Computed values

Within vdW-DF3-opt1, calcium telluride (space group P63/mmc) is found to have a cell volume per atom of 31.6 Å³ per atom. Experiment gives CaTe (Fm-3m) a volume of 31.93 Å³/atom (diffraction). Cu2SnBr6 (space group R-3) (at 4 GPa) was studied in rVV10, where its cell volume per atom equals 24.5 Å³ per atom.